First-principles data

LiTaOF4 [I-4]; r2SCAN+rVV10; magnetic moment per atom 0.00 Bohr magnetons per atom
orthorhombic BeFe2O4 [Pnma]; DFT-r2SCAN; density ρ 4.69 g cm⁻³; energy above the lowest-energy combination of other phases 52 meV per atom; atomization energy per atom 5.50 eV atom⁻¹
orthorhombic LaNiSi2 [Cmcm]; DFT-r2SCAN; density ρ 5.85 g cm⁻³; atomization energy per atom 5.31 eV atom⁻¹; electronic DOS g(E_F) 0.412 per eV per atom
tetragonal Na4CrH5 [P4/nmm]; DFT-r2SCAN; cell volume per atom 13.9 Å^3/atom
Bi2S3 [R-3m]; r2SCAN+rVV10; magnetic moment per atom 0.00 Bohr magnetons per atom
monoclinic SrFe2N3 [Cc]; DFT-r2SCAN; magnetic moment per atom 0.00 Bohr magnetons per atom
rhombohedral MnRuF6 [R-3]; DFT-r2SCAN; highest magnetic moment on any atom 4.02 Bohr magnetons; saturation magnetisation μ_0M_s 0.00 T
triclinic Ag3F8 [P-1]; r2SCANh; cell volume per atom 14.1 Å^3/atom [observed: Ag3F8 (P21/c): volume = 13.71 Å³/atom (diffraction)]